First-principles data

KTlS₃ (Cc, #9), phosphorus incorporated on the sulfur sublattice (next to 2 S), 1 of 24 replaced by DFT (r2SCAN) → total spin moment m_s of the cell 1 μB, max. atomic spin moment m_s 0.228 μB
(010)-oriented Ag₂CdSiSeTe₃ surface (Cm, #8), 4.4 Å thin film by PET-OMat-S+D3(BJ) (machine-learned potential) → surface energy γ 0.43 J/m2
(112̄0)-oriented BaLaTe₂ surface (R3̄m, #166), 7.0 Å thin film by hybrid DFT (HSE06) → theoretical band gap E_g 0.00 eV
Y₆Au₅Sn (Cmmm, #65) by DFT-PBEsol → volume 22.9 Å³ per atom
Ba₂Pt₅Au₅ (Pmmm, #47), calcium incorporated on the barium sublattice (next to 6 Au and 12 Pt), 1 of 4 replaced by r2SCAN+SOC (remark: doubtful: it includes the strain energy of another functional's geometry) → substitutional energy 0.18 eV
Fe2RhAu (I4/mmm) by PET-OMat-S (machine-learned potential) (remark: without LO-TO splitting) → highest optical phonon frequency at Γ 222 cm⁻¹
ordered GaTe₀.₅Se₀.₅ (C2/m, #12) by rVV10 → lowest zone-centre optic mode frequency (negative when imaginary) 16.05 cm⁻¹
(010)-oriented LaY₂Ni₄Zn₂ surface (C2/m, #12), 8.2 Å thin film by hybrid DFT (HSE06) → density of electronic states g(E) within roughly 0.2 eV on either side of the Fermi level 0.614 states/eV per atom
SrAl (Cmcm) by rMS-RPBEl → density of electronic states g(E) within roughly 0.4 eV on either side of the Fermi level 0.710 states/eV per atom
Rh₂Al₅ (P6₃/mmc, #194), titanium incorporated on the rhodium sublattice (12-fold site), 1 of 8 replaced by DFT-PBEsol → substitutional energy 2.68 eV
(001)-oriented TaPd₂ surface (I4/mmm, #139), 12.5 Å thin film by optPBE-vdW → theoretical band gap E_g 0.00 eV
ordered AlTe₀.₅Se₀.₅ (P3m1, #156), cadmium incorporated on the aluminum sublattice (site 2 of 4), 1 of 16 replaced by DD-PBE0 → theoretical widest gap in the density of states around E_F 0.977 eV, theoretical occupied-unoccupied gap 0.000 eV
Sc₂Co₃Cu₃Au (Cm, #8) by DFT (r2SCAN) → average bond length from Cu to its 13 closest atoms 2.773 angstrom, average bond length from Au to its 13 closest atoms 2.792 angstrom
CaSnO₃ (R3̄, #148), scandium incorporated on the tin sublattice, 12.5% Sc doping by DFT (LDA) → total spin moment m_s of the cell 1 μB, max. atomic spin moment m_s 0.167 μB
Fr4OCl2 (I4/mmm) by DFT (r2SCAN) → volume 44.0 Å³ per atom
ZrSnS₂Te₂ (Pm, #6), 2D slab, 1L by r2SCAN+D3(BJ) → mean nearest-neighbour distance 2.666 angstrom, z_max − z_min of the atomic positions 3.272 angstrom, unit-cell edge length a 3.798 angstrom, unit-cell parameter b 6.859 angstrom
(110)-oriented MnCoCdSi surface (P4mm, #99), 5.8 Å thin film by DFT (LDA) (remark: doubtful: it includes the strain energy of another functional's geometry) → surface energy γ 1.93 J/m2
Ta₃Mo (I4/mmm, #139), neutral tantalum vacancy (site 2 of 3), supercell of 32 atoms by DFT (r2SCAN) → average outward breathing displacement of the defect's nearest neighbours -0.056 angstrom, max. displacement of host atoms 0.148 angstrom
Pt₃AuZn₂ (P4/mmm, #123) by hybrid DFT (HSE06) → theoretical band gap E_g 0.00 eV
Hf₉Zr₃N₅F (Cm, #8), middle one of the dopant pairs by DFT (r2SCAN) (remark: doubtful: the reference from which the result counts may be unsound) → energy of the pair relative to the two isolated defects 0.040 eV
Au₈Al (I4/mmm, #139) by PET-OMAD-S (machine-learned potential) → c44 27.69 GPa, isotropic Poisson ratio (VRH) 0.443, longitudinal wave velocity of the polycrystalline aggregate 3.234 km s⁻¹, transverse acoustic velocity v_T in polycrystalline form 1.038 km s⁻¹, Debye temperature from elastic constants 137.6 K
NiCo2S4 (I41/amd), Sb substituting for Ni, 1 in 4 by DFT-PBEsol → density of electronic states g(E) within roughly 0.4 eV on either side of the Fermi level 0.484 states/eV per atom
ordered Mg₁.₅Zn₁.₅La (R3m, #160), nickel incorporated on the zinc sublattice (site 1 of 3), 1 of 12 replaced by DFT (r2SCAN) → unit-cell edge length a 5.054 angstrom, length of lattice vector c 24.70 angstrom, mean dopant–neighbour distance over the 8 closest atoms 2.978 angstrom, change in cell volume per atom -1.004 %
Ta₄Mo₂C₅ (C2, #5) by r2SCAN+rVV10 → volume 11.7 Å³ per atom
(100)-oriented Rb₂AsOF₅ surface (I4mm, #107), 11.8 Å thin film by N12 → ionization potential (IP) 6.15 eV
Hf₆PtSe₂ (P31m, #157), iodine incorporated on the selenium sublattice, 1 of 12 replaced by DFT-PBEsol → substitutional energy 2.21 eV
LaCN₂Cl (P2₁/m, #11) by optPBE-vdW → volume 16.3 Å³ per atom [lab value: volume 15.92 Å³/atom (diffraction)]
(010)-oriented SrMnZrN₃ surface (P2₁/m, #11), 9.9 Å thin film by DFT-PBEsol (remark: doubtful) → net spin moment 0.06 μ_B/atom
(0001)-oriented TiZn₆ surface (R3̄m, #166), 13.8 Å thin film by r2SCAN+rVV10 → density of electronic states g(E) within roughly 0.2 eV on either side of the Fermi level 0.473 states/eV per atom
Y2RuCo (P4/mmm), Mn substituting for Co, 1 in 8 by DFT (r2SCAN) (remark: doubtful: the cells may be in different spin or electronic states, so their differences needn't come from the stated change) → unit-cell edge length a 4.813 angstrom, length of lattice vector c 3.397 angstrom, mean dopant–neighbour distance over the 8 closest atoms 3.015 angstrom, change in cell volume per atom 3.336 %
Co₃TeO₆ (R3, #146), aluminum incorporated on the cobalt sublattice (site 3 of 3), 1 of 12 replaced by DFT-PBEsol (remark: not the ground state; doubtful) → spin polarization near E_F -71.08 %, total spin moment m_s of the cell 32.15 μB, max. atomic spin moment m_s 2.526 μB
AlSb, vanadium incorporated on the aluminum sublattice, 1 of 16 replaced by r2SCAN+rVV10 → substitutional energy 1.30 eV